crystal  symmetry  case  method  remark  result  experiment
Ca<sub>2</sub>PdCuP<sub>2</sub>  P-6m2  -  DFT (PBEsol)  -  lattice constant a 4.003 Å; lattice constant c 8.093 Å; density 4.614 g/cm³; mean distance to the nearest neighbour 2.563 Å  -
ZrS<sub>2</sub> (zirconium disulfide)  C2/m  -  PET-MAD-S 1.6+D3(BJ) (machine-learned potential)  -  highest zone-centre vibration of the computed cell 352.5 cm⁻¹  -
Cr<sub>2</sub>IrAu<sub>5</sub>  I4/mmm  -  DFT (r2SCAN)  -  density of states within about 0.2 eV of the Fermi level 0.533 states/eV per atom; spin polarisation near the Fermi level 67.89 %; largest spin moment on one atom 3.829 μB  -
Li2PbGeTeS2Se  Cm  -  hybrid DFT (HSE06)  -  computed band gap 2.19 eV  -
Zr<sub>3</sub>Sb<sub>2</sub>  R-3m  -  MACE-MPA-0 (machine-learned potential)  -  lowest optical phonon at the zone centre (negative if imaginary) 29.01 cm⁻¹  -
Cs2AlH5  P4/mmm  -  DFT (r2SCAN)  -  energy of formation -0.32 eV per atom  -
MgZnCuInS4  I-4  +6.75% shear strain between [001] and [110]  DFT (r2SCAN)  without LO-TO splitting  top optical phonon 356 cm⁻¹  -
In<sub>5</sub>AlP<sub>4</sub>As<sub>2</sub>  P3m1  at the lattice parameters of Ga<sub>5</sub>AlP<sub>4</sub>As<sub>2</sub>  DFT (r2SCAN)  -  computed band gap 0.28 eV  -
Ba<sub>3</sub>SSe<sub>2</sub>  C2/c  -  PET-OMAD-S (machine-learned potential)  without LO-TO splitting  top optical phonon 177 cm⁻¹  -
Pt<sub>3</sub>Ag  P4/mmm  -  DFT (PBEsol)  -  volume 15.4 Å³ per atom  Pt3Ag (Pm-3m): volume 14.83 Å³/atom (diffraction)
WTa<sub>5</sub>C<sub>6</sub>  C222  -  r2SCAN+SOC  -  density of states within about 0.4 eV of the Fermi level 0.366 states/eV per atom  -
B2 RuAl  Pm-3m  -0.5% biaxial strain in the (110) plane  vdW-DF-cx  -  volume 13.3 Å³ per atom  unstrained RuAl (Pm-3m): volume 13.39 Å³/atom (diffraction)
MoSiN2  P3m1  on the lattice of MoAlN2  DFT (PBEsol)  -  density of states within about 0.2 eV of the Fermi level 0.177 states/eV per atom; mean Fermi velocity 1.306 10⁵ m/s  -
La2LuScO6  P-6m2  -  DFT (r2SCAN)  -  volume 19.3 Å³ per atom  -
BeMg<sub>2</sub>ZnSeTe<sub>3</sub>  Amm2  -  DFT (LDA)  doubtful: it includes the strain energy of another functional's geometry  energy of formation -0.64 eV per atom  -
Cu<sub>3</sub>AsS<sub>4</sub>  P-43m  uniaxial strain ε = -2% along [110]  HISS  doubtful  computed smallest direct gap 1.433 eV  unstrained Cu3AsS4 (Pmn21): smallest direct gap 1.44 eV (optical and photocurrent spectra)
Rb4HClBr2  P2/m  -  hybrid DFT (HSE06)  -  mean distance from the Rb site to its 6 nearest neighbours 3.357 Å  -
LaPtZnAl2  I4mm  -  DFT (r2SCAN)  -  energy of formation -0.86 eV per atom  -
SrPdH<sub>4</sub>  Immm  +1.5% shear, axes [001] and [100]  DFT (PBEsol)  -  lowest optical phonon at the zone centre (negative if imaginary) 109.3 cm⁻¹; mean electronic relative permittivity 5.864; long-wavelength refractive index (mean over directions) 2.422  -
Rb<sub>2</sub>LaYO<sub>4</sub>  P2/m  -  hybrid DFT (HSE06)  -  energy of formation -2.70 eV per atom  -
TaZr3Mo3Al  R3  -  PET-OMAD-S (machine-learned potential)  without LO-TO splitting  top optical phonon 299 cm⁻¹  -
InAl2Ga2As5  Imm2  -  DFT (PBEsol)  -  hole mass (harmonic mean over directions) 0.131 m_e; shear modulus (Hill average) 37.67 GPa; Young's modulus (Hill average) 95.21 GPa; highest zone-centre vibration of the computed cell 353.2 cm⁻¹; Poisson's ratio (Hill average) 0.264; Vickers hardness (empirical estimate) 5.688 GPa  -
FeNi<sub>4</sub>  Immm  -  AM05  -  density of states within about 0.2 eV of the Fermi level 1.228 states/eV per atom; spin polarisation near the Fermi level -73.20 %; largest spin moment on one atom 2.676 μB  -
Cs<sub>2</sub>Pt<sub>3</sub>Se<sub>4</sub>  Fmmm  -  hybrid DFT (HSE06)  -  energy of formation -0.90 eV per atom  -